DFT results

formula, symmetry, system, functional, remark, result, experiment
hexagonal CuS, -, -, "PET-MAD, harmonic, on a structure that the potential relaxed and DFT didn't", without LO-TO splitting, highest zone-center phonon 440 cm-1, "CuS (P63/mmc): highest zone-centre phonon 475 cm⁻¹ (film, Raman spectroscopy)"
Ba2TbNbO6, I4/m, -, revPBE, -, formation energy -2.92 eV/atom, -
beta-Ti3Au, Pm-3n, -, OFR2, -, lattice constant a 5.056 Å, a = 5.094 Å (A15)
hexagonal ReB2, -, -, DFT (r2SCAN), -, formation energy -0.46 eV/atom, -
In6S7, P2_1/m, -, HSE06+D3, -, formation energy -0.67 eV/atom, -
CaIrO3, Cmcm, -, PBE+D3, in its own antiferromagnetic order, magnetic moment 0.00 μB/atom, "saturation moment per atom 0.008 μB (polycrystal, 5 K, SQUID magnetometry)"
orthorhombic Ag2CrO4, -, -, r²SCAN0, -, calculated least direct gap 3.90 eV, -
YRh2, Fd-3m, -, rev-vdW-DF2, -, lattice constant a 7.496 Å, a = 7.488 Å (C15 Cu2Mg type)
demicheleite-(Cl) (BiSCl), Pnma, -, DFT (PBEsol), -, formation energy -0.70 eV/atom, "formation enthalpy -208 kJ/mol (give or take 0.023, at 298 K, from decomposition pressures)"
CsYHgSe3, Cmcm, -, r²SCAN0, -, calculated band gap 3.27 eV, "optical gap 2.54 eV (orthorhombic, single crystal, (001) face)"
orthoferrite SmFeO3, Pnma, -, DFT (r2SCAN), -, lattice constant a 5.624 Å; lattice constant b 7.690 Å; lattice constant c 5.369 Å, "a = 5.595, b = 7.707, c = 5.399 Å (powder XRD, on the paper's own axes)"
LaB6, Pm-3m, -, MS2, -, elastic constant C33 503 GPa; elastic constant C44 89.7 GPa; elastic constant C66 89.7 GPa, "C44 84 GPa (single crystal, 200 K, ultrasonic)"
monoclinic CdSiO3, -, -, RPBE, -, lattice constant a 7.122 Å; lattice constant b 7.464 Å; lattice constant c 15.643 Å; cell angle β 95.44 degrees, "a = 6.946, b = 7.256, c = 15.07 Å (on the paper's own axes)"
defect chalcopyrite ZnGa2Se4, I-4, using the r²SCAN-relaxed structure, DD-r²SCANH with spin-orbit coupling, -, calculated band gap 2.73 eV, "band gap 2.2 eV (defect chalcopyrite, 298 K, approximate)"
delafossite CuInO2, -, -, DFT (r2SCAN), -, calculated least direct gap 1.18 eV, -
CsTmCdTe3, Cmcm, -, optB88-vdW, -, volume 36.8 Å³/atom, "volume 36.54 Å³/atom (293 K, diffraction)"
alpha-CsCl, -, -, DFT (PBEsol), -, highest phonon at Γ with LO-TO splitting 156 cm⁻¹; LO phonon at Γ 156 cm⁻¹, "zone-centre LO phonon 165 cm⁻¹ (CsCl type, infrared reflectivity oscillator fit)"
Rh2VSn, I4/mmm, -, rev-vdW-DF2, -, magnetic moment 0.30 μB/atom, -
Cu12Sb4S13 tetrahedrite, -, -, BLYP, -, formation energy -0.26 eV/atom, "formation enthalpy -929.8 kJ/mol (powder, 298 K, EMF with a Cu+ solid electrolyte)"
Pd3P2S8, P-3m1, -, r²SCAN0, -, volume 24.2 Å³/atom, volume 22.54 Å³/atom (diffraction)
InI, Cmcm, -, r²SCAN+D3, -, volume 36.4 Å³/atom, volume 37.20 Å³/atom (diffraction)
cubic BaTiO3, Pm-3m, -, vdW-DF2, -, calculated least direct gap 1.85 eV, "band gap 3.41 eV (thermal gap from high-temperature equilibrium conductivity (above 600 C), conductivity minimum vs PO2)"
tetragonal CsAuCl3 perovskite, I4/mmm, -, DFT (PBEsol), -, lattice constant a 7.331 Å; lattice constant c 10.842 Å, "a = 7.495, c = 10.88 Å (tetragonal distorted perovskite, powder X-ray diffraction)"
Ti2CS MAX phase, -, -, r²SCANh, -, elastic constant C33 393 GPa; elastic constant C44 169 GPa; elastic constant C66 124 GPa, -
CdI2-type FeI2, -, -, r²SCAN+D3, D3 may have made this false, lattice constant a 4.032 Å; lattice constant c 6.741 Å, "a = 4.04, c = 6.74 Å (CdI2 type)"
BaIn2O4, P21/c, on the r2SCAN structure, "G₀W₀@r²SCAN, plus r²SCAN's shift by spin-orbit coupling", -, calculated least direct gap 3.09 eV, "band gap 2.8 eV (monoclinic, powder, diffuse reflectance)"
zincblende MgS, -, -, SCAN, -, formation energy -1.66 eV/atom, MgS (Fm-3m): formation enthalpy -346 kJ/mol (298.15 K)
A-type Ce2O3, -, geometry: r2SCAN+U, LC-ωPBE, -, calculated band gap 8.56 eV, band gap 2.4 eV
spinel LiTi2O4, Fd-3m, -, BLYP, -, spin moment of Ti 0.00 μB, -
HoAu2, I4/mmm, -, LAK, -, volume 21.8 Å³/atom, volume 20.15 Å³/atom (diffraction)
cubic Na2MoO4, -, -, rVV10, -, volume 13.5 Å³/atom, "volume 13.50 Å³/atom (298 K, diffraction)"
ilmenite CoTiO3, -, -, MS2, in its own antiferromagnetic order, magnetic moment 0.00 μB/atom, -